Computed values

Within HSE06, pyrochlore Bi2Sn2O7 is found to have a calculated band gap of 3.86 eV. As measured, Bi2Sn2O7 (phase not stated) has an optical gap of 2.79 eV (powder, direct-transition Tauc plot, UV-vis diffuse reflectance). YScC3N6 (space group Cm) was studied in mBJ, where its median energy of the optical transitions equals 7.267 eV. Within r2SCAN, orthorhombic VFeCoRh (space group Pmmm) (remark: doubtful) is found to have a volume of 12.5 Å³ per atom. ZrTiTa2Nb4Ge4 (space group Pmm2) was studied in r2SCAN, where its formation energy equals -0.50 eV per atom. Mn3B4 (space group Immm) (at 16 GPa) was studied in rSCAN, where its density of states within about 0.2 eV of the Fermi level equals 0.319 states/eV per atom, its spin polarisation near the Fermi level equals -4.67 % and its largest spin moment on one atom equals 2.340 μB. Experiment gives Mn3B4 (Immm) at ambient pressure an ordered moment of 2.92 μB (powder, for Mn, Mn at 2(c) site, neutron diffraction). NaLaZr2O6 (space group R3) was studied in PBEsol, where its volume equals 13.5 Å³ per atom. Within vdW-DF2, tetragonal CoSn2 (space group I4/mcm) (ε_biax = +1.6% in the (100) plane, all other strains zero) is found to have a density of states within about 0.2 eV of the Fermi level of 0.767 states/eV per atom, an energy relative to the unstrained cell of 5.099 meV/atom and a mean in-plane stress, positive in tension of 2.251 GPa. Within PET-OMAD-S (machine-learned potential), orthorhombic Zr3Bi2Ga (space group Cmcm) is found to have a bulk modulus of 92 GPa. Within GW (G0W0 from r²SCAN), rhombohedral MgAl10O16 (space group R3m) (uniaxial [1-100] strain of -1.6%) is found to have a calculated band gap of 7.66 eV. Within HSE06+D3, triclinic C2H8Cl2N4S2Zn (space group P-1) is found to have a density of 1.870 g/cm³, a mean distance to the nearest neighbour of 1.317 Å, a lattice constant a of 6.804 Å, a lattice constant b of 7.178 Å, a lattice constant c of 11.95 Å and a mean distance from the S site to its first shell of neighbours of 1.719 Å. CuInSi2O6 (space group R3) was studied in r2SCAN (remark: doubtful), where its hole mass (harmonic mean over directions) equals 4.495 m_e. Within PBEsol, LiNbO3-type MgTiO3 (space group R3c) (biaxially strained by +1% in the (0001) plane) is found to have a volume of 10.3 Å³ per atom. Measurements on unstrained MgTiO3 (R-3) find a volume of 10.25 Å³/atom (diffraction). rhombohedral La2InTe (space group R-3m) was studied in HSE06 (remark: doubtful: it includes the strain energy of another functional's geometry), where its formation energy equals -1.16 eV per atom. Within r2SCAN, Li3SbS4 (space group I4/mmm) (at 4.5 GPa) is found to have a change in volume of -7.456 %. triclinic FeGe2F6 (space group P-1) (ε_biax = -3% in the (001) plane, all other strains zero) was studied in optPBE-vdW, where its net magnetic moment equals 0.44 μB per atom. Within HSE06, trigonal TlPtBiO6 (space group P312) (remark: doubtful) is found to have a calculated smallest direct gap of 1.212 eV. Within r²SCAN+rVV10, monoclinic SnGeSSe (space group P2_1/m) (biaxially strained by -1% in the (001) plane) is found to have an energy relative to the unstrained cell of 1.560 meV/atom and a mean in-plane stress, positive in tension of -0.943 GPa. Within LDA, rhombohedral SrPb2Sb2 (space group R-3m) is found to have a formation energy of -0.46 eV per atom. Within r²SCAN+D3(BJ), tetragonal Ta4V5 (space group I4/mmm) (remark: doubtful: the cells may be in different spin or electronic states, so their differences needn't come from the stated change) is found to have a density of states within about 0.2 eV of the Fermi level of 1.535 states/eV per atom. Within r²SCAN+D3(BJ), monoclinic HfS2Br2 (space group C2/m) (biaxially strained by +1.5% in the (001) plane) is found to have an energy relative to the unstrained cell of 3.236 meV/atom and a mean in-plane stress, positive in tension of 1.390 GPa. tetragonal HfAu2 (space group I4/mmm) (at p = 3 GPa) was studied in r²SCAN+SOC, where its density of states within about 0.2 eV of the Fermi level equals 0.469 states/eV per atom and its mean Fermi velocity equals 3.112 10⁵ m/s. Within WC, tetragonal UPS (space group P4/nmm) is found to have a calculated band gap of 0.00 eV. Experimentally, it has a band gap of 0 eV (a metal, no gap). NiAuAgIn (space group I-4m2) (at 6 GPa) was studied in PBEsol, where its volume equals 15.4 Å³ per atom. orthorhombic PdRu5Ge3 (space group Amm2) (in the PdPt5Ge3 lattice) was studied in HSE06, where its net magnetic moment equals 0.90 μB per atom.